Formula  Space group  System  Method  Remark  Result  lab value
double perovskite MoCoBa2O6  -  -  MS2  -  theoretical band gap 0.0 eV  -
monoclinic potassium hexabromostannate  -  -  vdW-DF-C09  -  mean electron mass 0.63 electron masses  -
hexagonal tantalum gallium phosphide TaGaP  No. 189  +1% uniaxial strain along [0001]  r2SCAN  -  density of states within about 0.2 eV of the Fermi level 0.440 states/eV per atom  -
Fe2CoNi2  R-3m  +0.75% biaxial strain in the (0001) plane  PBEsol  -  lattice constant a 2.480 Å; lattice constant c 30.50 Å; density 8.830 g/cm³; mean distance to the nearest neighbour 2.466 Å; shortest distance from Fe to its first shell of neighbours 2.476 Å; longest distance from Fe to its first shell of neighbours 2.563 Å  -
orthorhombic Li7Sn2 intermetallic  No. 65  +0.5% uniaxial strain along [010]  rev-vdW-DF2  -  volume 18 Å³ per atom  unstrained Li7Sn2 (Cmmm): volume = 17.84 Å³/atom (diffraction)
HfTiNbN3  Cmcm  -  r2SCAN  doubtful: it includes the strain energy of another functional's geometry  energy of formation -1.7 eV per atom  -
rhombohedral scandium gallium aluminum oxide ScGa2AlO6  No. 146  -  MACE-MPA-0+D3(BJ) (machine-learned potential)  -  shear modulus (Hill average) 89.88 GPa; Young's modulus (Hill average) 233.6 GPa; elastic constant C11 363.9 GPa; elastic constant C12 168.2 GPa; elastic constant C13 111.8 GPa; elastic constant C33 270.1 GPa  -
hexagonal NbWIr6 intermetallic  No. 187  +2% uniaxial strain along [0001]  WC  -  theoretical band gap 0.0 eV  -
cubic perovskite potassium magnesium hydride  -  +0.75% biaxial strain in the (001) plane  PBE+D3  -  energy relative to the unstrained cell 0.339 meV/atom; mean in-plane stress, positive in tension 0.553 GPa  -
hexagonal Zr3Si3N8  No. 174  +1.6% biaxial strain in the (0001) plane, other dimensions held  HSE06@PBE  -  theoretical smallest direct gap 3.338 eV  -
InTe  -  sheet, on the lattice of InSe  PBE  -  lowest optical phonon at the zone centre (negative if imaginary) 28.29 cm⁻¹  -
monoclinic yttrium tantalum niobium oxide Y2TaNbO8  No. 5  -1.2% biaxial strain in the (010) plane  PBEsol  -  hole mass (harmonic mean over directions) 1.808 m_e; energy relative to the unstrained cell 4.246 meV/atom; mean in-plane stress, positive in tension -4.486 GPa  -
CuZnO2  Pmc21  -  rSCAN  -  density of states within about 0.2 eV of the Fermi level 0.532 states/eV per atom; spin polarisation near the Fermi level -96.38 %; largest spin moment on one atom 0.614 μB  -
NbW2Mo  Pmmm  -0.5% biaxial strain in the (001) plane  PBE  -  theoretical band gap 0.0 eV  -
orthorhombic scandium aluminum nitride Sc3AlN4  No. 65  +1.6% biaxial strain in the (001) plane  PBEsol  -  volume 11 Å³ per atom  -
Ba2MnNiO6  P4/mmm  -  PBE  -  volume 12 Å³ per atom  -
orthorhombic vanadium niobium oxide VNbO4  No. 51  -1.5% uniaxial strain along [010]  PBE  -  volume 18 Å³ per atom  -
rutile TiO2  P42/mnm  -  PBEsol+U  doubtful: it includes the strain energy of another functional's geometry  energy relative to the C2/m structure -15.38 meV/atom  -
tetragonal hafnium zirconium tantalum oxide HfZrTa2O8  No. 115  -  PBE  -  volume 11 Å³ per atom  -
monoclinic Ge3Sb2Se3Te3  No. 12  +1.6% biaxial strain in the (001) plane  LDA  -  theoretical band gap 0.0 eV  -
In3AlO6  R3  -  SevenNet-0 (machine-learned potential)  -  shear modulus (Hill average) 64.18 GPa; Young's modulus (Hill average) 169.8 GPa; elastic constant C11 278.1 GPa; elastic constant C12 141.5 GPa; elastic constant C13 103.7 GPa; elastic constant C33 212.4 GPa  -
cubic HfS2 (hafnium disulfide)  No. 205  -  HSE06@PBE  -  theoretical band gap 1.5 eV  HfS2 (P-3m1): band gap = 2.06 eV (an indirect gap, at 20 K, by optical transmittance and thermoreflectance, on a single crystal)
Si2CO2  I-4m2  -  LDA+U  -  mean electron mass 0.56 electron masses  -
CuP2BiSe6  P-31c  -1.5% uniaxial strain along [11-20]  PBE+D3(BJ)  -  mean transverse strain 0.554 %  -
HfZrO4  Pban  -  PBEsol  without LO-TO splitting  top optical phonon 711 cm⁻¹  -
rhombohedral InSbSeTe2  No. 160  -1.5% uniaxial strain along [1-100]  PBE+D3(BJ)  -  volume 29 Å³ per atom  -
monoclinic barium strontium nickel oxide Ba3SrNi2O6  No. 9  -  PBE+U  -  net moment 0.0 μB per atom  -
monoclinic SnSi5C6  No. 8  -  HSE06@PBE  -  theoretical band gap 2.8 eV  -
hexagonal SiS2 (silicon disulfide)  No. 194  -  PBE+D3  doubtful: it includes the strain energy of another functional's geometry  energy relative to the Ibam structure 542.0 meV/atom  -
orthorhombic zirconium titanium silicide ZrTiSi4  No. 38  +3% biaxial strain in the (001) plane, other dimensions held  PBE  -  density of states within about 0.2 eV of the Fermi level 0.272 states/eV per atom  -
Pd5AuSn2  Amm2  at 8 GPa  PBEsol  -  lattice constant a 4.568 Å; lattice constant b 5.643 Å; lattice constant c 9.570 Å; density 13.01 g/cm³; mean distance to the nearest neighbour 2.749 Å; shortest distance from Au to its first shell of neighbours 2.743 Å  -
monoclinic CoTl2SiO4  No. 7  -  PBE+U  -  theoretical gap between filled and empty bands at the mesh's k-points, which can be wider than the band gap (0 if under 0.1 eV) 2.37 eV  -